Q: What does PBEsol+SOC give for C6H23N3NiO7S (space group P-1, triclinic)?
A: The largest spin moment on one atom is 1.532 μB and the largest orbital moment on one atom, in size is 0.135 μB.

Task: estimate the PBEsol+SOC result for C4H12F2CuN20 (space group P4nc, tetragonal).
Answer: largest spin moment on one atom 0.614 μB and largest orbital moment on one atom, in size 0.090 μB

Task: estimate the PBEsol+D3(BJ) result for C30H15IN9 (space group P1, triclinic) (external pressure of 4 GPa).
Answer: largest spin moment on one atom 0.011 μB

Q: What does HSE03 give for PbVS3 (space group Cmc21, orthorhombic)?
A: The largest spin moment on one atom is 1.084 μB.

Task: estimate the PBEsol result for CdMoF6 (space group R-3, rhombohedral).
Answer: largest spin moment on one atom 1.645 μB

Q: What does PBEsol give for FePd3 (space group Pmmn, orthorhombic) (ferromagnetic alignment)?
A: The largest spin moment on one atom is 3.220 μB, the density of states within about 0.4 eV of the Fermi level is 0.817 states/eV per atom and the spin polarisation near the Fermi level is -39.53 %.
As measured, FePd3 (Cu3Au (L1_2) type, ordered, Pm-3m) has an ordered moment of 3 μB (for Fe, extrapolated to 0 K, neutron diffraction and magnetization).

Q: What does HSE06 give for Sr2Mn3Sb2O2 (space group I4/mmm, tetragonal) (ferromagnetic)?
A: The largest spin moment on one atom is 4.489 μB.
Measurements on Sr2Mn3Sb2O2 (I4/mmm) find an ordered moment of 4.2 μB (for Mn, neutron powder diffraction).

Task: estimate the LDA result for LiCrTe2 (space group P-3m1, trigonal).
Answer: largest spin moment on one atom 3.246 μB
In experiments on LiCrTe2 (P-3m1), the ordered moment is 3.09 μB (for Cr, 1.8 K, neutron powder diffraction).

Task: estimate the PBEsol result for Ru6CoNi3 (space group P4mm, tetragonal) ((001) in-plane biaxial strain of -3.6%) (remark: doubtful).
Answer: largest spin moment on one atom 0.691 μB

Q: What does HSE06 give for VMoF6 (space group P4/mmm, tetragonal) (ordered P4/mmm structure with 67% unlike-atom pairs)?
A: The largest spin moment on one atom is 2.535 μB.

Q: What does optPBE-vdW give for Ba2LaRuO6 (space group R-3, rhombohedral)?
A: The largest spin moment on one atom is 1.977 μB.
In the lab, Ba2LaRuO6 (P-1) shows an ordered moment of 1.96 μB (powder, for Ru, neutron diffraction).

Task: estimate the HSE06 result for GaCoF6 (space group R-3, rhombohedral).
Answer: largest spin moment on one atom 3.343 μB